| Compound | Space group | Case | Theory | Remark | Result | expt. |
|---|---|---|---|---|---|---|
| HgMg2STe3Zn | No. 25 | - | r2SCAN | - | me* 0.15 m_e | - |
| FeLiO8S2 | No. 12 | - | SCAN | - | largest single-site spin moment (m_max) 4.185 Bohr magnetons | FeLiO8S2 (P21/c): ordered moment = 4.33 μB (for Fe, 1.85 K, neutron powder diffraction) |
| Mg2PtPd | Fm-3m | +1% uniaxial strain along [111], other dimensions held | PBE | - | near-Fermi-level density of states (DOS, window half-width ≈ 0.2 eV) 0.373 states/eV per atom; ⟨vF⟩ 7.625 10⁵ m/s; E_strained − E_unstrained 0.983 meV atom⁻¹; uniaxial stress (tension positive) 1.928 GPa | - |
| Zr2TiPtSi4 | Pm | -1% biaxial strain in the (001) plane | PET-MAD-S 1.6 (machine-learned potential) | - | E_strained − E_unstrained 1.879 meV atom⁻¹; mean in-plane normal stress in the tension-positive convention -1.931 GPa | - |
| O2Sn | No. 180 | - | HSE06@PBE | - | calculated minimum direct band gap 3.753 eV | O2Sn (P42/mnm): band gap = 3.5 eV (n-type electrode) |
| Cd2HgMgSe4 | No. 25 | -3% uniaxial strain along [010] | GLLB-SC | doubtful | direction-averaged hole mass mh (harmonic mean) 0.288 m_e | - |
| wurtzite ILi | - | - | PBEsol | - | static k value 5.0 | ILi (Fm-3m): static permittivity = 16.85 |
| TiFe3O6 | R3 | -1% biaxial strain in the (0001) plane | PBE | - | volume 10.3 Å³/atom | - |
| BaO6Ru2Sr | No. 38 | +3% uniaxial strain along [100] | PBE | - | near-Fermi-level density of states (DOS, window half-width ≈ 0.2 eV) 0.675 states/eV per atom; largest single-site spin moment (m_max) 0.000 Bohr magnetons; E_strained − E_unstrained 7.741 meV atom⁻¹; uniaxial stress (tension positive) 6.775 GPa | - |
| Cl3CsIRb3 | No. 221 | +2% uniaxial strain along [110], other dimensions held | LDA | - | direction-averaged hole mass mh (harmonic mean) 1.091 m_e; E_strained − E_unstrained 1.382 meV atom⁻¹; uniaxial stress (tension positive) 0.584 GPa | - |
| PtMg2 | Fm-3m | - | PBEsol | - | volume 20.1 Å³/atom | - |
| rutile F2Zn | - | +0.75% shear strain between [001] and [100] | PBE | - | lowest optical-branch frequency at the BZ center (negative for an imaginary mode) 71.32 cm-1; direction-averaged optical dielectric constant 2.567; isotropically averaged refractive index n(λ → ∞) 1.602 | unstrained F2Zn (rutile, P42/mnm): refractive index = 1.497 (single crystal) |
| MnTe | P63/mmc | -2% uniaxial strain along [11-20] | LDA | not the ground state | near-Fermi-level density of states (DOS, window half-width ≈ 0.2 eV) 1.271 states/eV per atom; ⟨vF⟩ 2.676 10⁵ m/s; spin polarization near the Fermi level -48.22 %; largest single-site spin moment (m_max) 3.126 Bohr magnetons | MnTe (P63/mmc): ordered moment = 4.62 μB (for Mn, at 2 K, by neutron diffraction, on a single crystal) |
| BaSrMn2O6 | P-6m2 | no spin | PBEsol | - | volume 12.4 Å³/atom | - |
| RbAsF6 | R-3 | -2.4% uniaxial strain along [0001] | PBE | - | lattice constant a 5.705 Å; crystallographic density Dx 3.195 g/cm³; nearest-neighbor distance averaged over all atoms 1.926 Å; shortest bond length from Rb to its first coordination sphere 2.974 Å; distance from rubidium to the furthest atom in its first coordination sphere 2.974 Å | - |
| MgCdSiGeO6 | R3 | +2.25% biaxial strain in the (0001) plane | MACE-MPA-0 (machine-learned potential) | - | volume 10.7 Å³/atom | - |
| GeSi3 | No. 160 | - | revTPSS | - | calculated minimum direct band gap 1.228 eV | - |
| Si3Sn5 | No. 156 | - | PET-OMAD-S (machine-learned potential) | without LO-TO splitting | highest Γ-point phonon frequency 430 cm-1 | - |
| rhombohedral perovskite KNbO3 | - | +1% biaxial strain in the (0001) plane | SCAN | - | me* 0.91 m_e | - |
| SSe3Zr2 | No. 8 | +1% biaxial strain in the (100) plane | LDA | - | E_strained − E_unstrained 2.148 meV atom⁻¹; mean in-plane normal stress in the tension-positive convention 1.468 GPa | - |
| SiSn | No. 221 | - | GFN1-xTB (tight binding) | - | E − E(R3m) -104.3 meV atom⁻¹ | - |
| C2PdRb2 | No. 164 | - | LDA | - | lowest optical-branch frequency at the BZ center (negative for an imaginary mode) 39.64 cm-1 | - |
| InGaAsBi | Pmm2 | on the lattice of InGaAsSb | PET-OMAD-S (machine-learned potential) | - | Hill-averaged shear modulus GH 18.25 GPa; isotropic Young's modulus in the Voigt–Reuss–Hill (VRH) scheme 49.48 GPa | - |
| CuNiSeTe | Pmm2 | - | LDA | - | near-Fermi-level density of states (DOS, window half-width ≈ 0.4 eV) 0.860 states/eV per atom | - |
| BiO6Pb2Ta | No. 123 | - | LDA | - | volume 14.6 Å³/atom | - |
| CsLiTaNbO6 | R3m | - | PBEsol | - | enthalpy of formation -2.53 eV/atom | - |
| Al3As2Sb | P3m1 | - | GW (G₀W₀@LDA) | - | calculated energy band gap 1.18 eV | - |
| Mo3Ta | No. 221 | - | EAM (force field) | - | volume 17.3 Å³/atom | - |
| zinc-blende GaN | - | - | BLYP | - | calculated energy band gap 1.39 eV | band gap = 3.23 eV (β, 300 K, direct) |
| AlBN2 | No. 156 | +2.25% shear strain between [1-100] and [11-20] | PBEsol | - | E_strained − E_unstrained 1.724 meV atom⁻¹; σ_shear 2.964 GPa | - |
| O5SnW | No. 26 | -2% uniaxial strain along [001] | PBEsol | without LO-TO splitting | highest Γ-point phonon frequency 1018 cm-1 | - |
| Ga2SSe | No. 164 | - | PBE0@PBE | - | calculated energy band gap 2.67 eV | - |